Computed values

When CuPtAl2 (space group Pmmm) is calculated with hybrid DFT (HSE06), the volume is 13.8 Å³/atom.
When TiV2N (space group P4/nmm) is calculated with DFT-PBEsol, the volume is 11.4 Å³/atom.
We ran MEAM (force field) on PtNi (space group R-3m) (+1% biaxial strain in the (11-20) plane) and found that its volume is 13.3 Å³/atom.
When Mg2InBi (space group P4/mmm) is calculated with SevenNet-0 (machine-learned potential), the volume is 25.6 Å³/atom.
In the lab, Sc2O3 (Ia-3) shows a volume of 11.92 Å³/atom (diffraction). When Sc2O3 (space group Pbcn) is calculated with DFT (r2SCAN), the volume is 11.3 Å³/atom.
We ran hybrid DFT (HSE06) on Sn4TeSeS6 (space group R3m) and found that its volume is 25.3 Å³/atom.
When SrInCuS3 (space group Cmcm) is calculated with DFT-PBEsol, the volume is 20.2 Å³/atom.
When Rh2CuGe (space group Fm-3m) is calculated with hybrid DFT (HSE06), the volume is 13.0 Å³/atom.
We ran DFT (r2SCAN) on Ga4AlP4As (space group Imm2) (+1.6% biaxial strain in the (010) plane) and found that its volume is 21.3 Å³/atom.
When K3InBr4 (space group I4/mmm) (+3.6% biaxial strain in the (001) plane) is calculated with PET-OMat-S (machine-learned potential), the volume is 39.9 Å³/atom.
We ran DFT (r2SCAN) on In4BP4Sb (space group R3m) (at 3 GPa) and found that its volume is 23.7 Å³/atom.
When NaHCl2 (space group Pnnm) is calculated with DFT (LDA), the volume is 19.1 Å³/atom.
We ran CAM-B3LYP on Sr2CaIn2As4 (space group C2/m) and found that its volume is 30.2 Å³/atom.
In experiments on CdAl2Se4 (I-4), the volume is 25.20 Å³/atom (diffraction). We ran DFT-PBEsol on defect chalcopyrite cadmium aluminum selenide (space group I-4) and found that its volume is 25.2 Å³/atom.
We ran MACE-MPA-0 (machine-learned potential) on Zr2CoNi (space group P21/m) (+0.5% biaxial strain in the (001) plane) and found that its volume is 16.7 Å³/atom.
We ran hybrid DFT (HSE06) on Sc2Ni2Ge (space group Immm) (+1% biaxial strain in the (010) plane) and found that its volume is 15.8 Å³/atom.